DFT results

Within PBEsol+D3(BJ), trigonal In2GaN3 [P3m1] (remark: doubtful: it includes the strain energy of another functional's geometry) is found to have an energy of formation of -0.35 eV per atom.
Within LDA, ZrGeO4 [Cmmm] is found to have a volume of 10.9 Å³ per atom. Measurements on ZrGeO4 (I41/a) find a volume of 10.41 Å³/atom (diffraction).
The neutral point defect v_Ti in a sheet of TiGaCl6 (32-atom cell) was studied in HSE06, where its ionization potential equals 8.65 eV.
Within MACE-MPA-0 (machine-learned potential), Sn2Pt2S3Se3Te2 [Pm] (remark: doubtful: it relaxed to a cell whose proportions differ from the given one's by over 8%) is found to have an elastic Debye temperature of 142.8 K.
Within MACE-MPA-0 (machine-learned potential), tetragonal Ga3PAs2 [I-4m2] is found to have a volume of 22.7 Å³ per atom.
Within PBE, Cd2Zn4S3TeSe2 [Cm] (remark: doubtful) is found to have a hole mass (harmonic mean over directions) of 0.518 m_e.
TiNb [Cmmm] was studied in revPBE+SOC, where its computed band gap equals 0.00 eV.
The (11-20) facet of trigonal ordered In0.75Al0.25P [P3m1] (8.1 Å film) was studied in PBEsol, where its surface energy equals 0.63 J/m².
Within PBE, the neutral point defect v_Al (site 2 of 4) in rhombohedral ordered In0.5Al0.5P [R3m] (48-atom cell) (remark: doubtful: the moment doesn't fit the electron count, so bands are partly filled on this k-mesh) is found to have a net spin moment of the cell of 1.363 μB and a largest spin moment on one atom of 0.223 μB.
Within PBE+D3(BJ), monoclinic VSnS3Se [P2_1/m] is found to have an energy of formation of -0.59 eV per atom.
The point defect Se_I in cubic Ca3PI3 [I4_132] (1 in 12) was studied in PBEsol, where its substitution energy equals 1.62 eV.
Within PBEsol, Sc3CuRu2 [P-3m1] (remark: doubtful: it includes the strain energy of another functional's geometry) is found to have an energy of mixing from ScRu and ScCu in the Pm-3m structure of -59.10 meV/atom.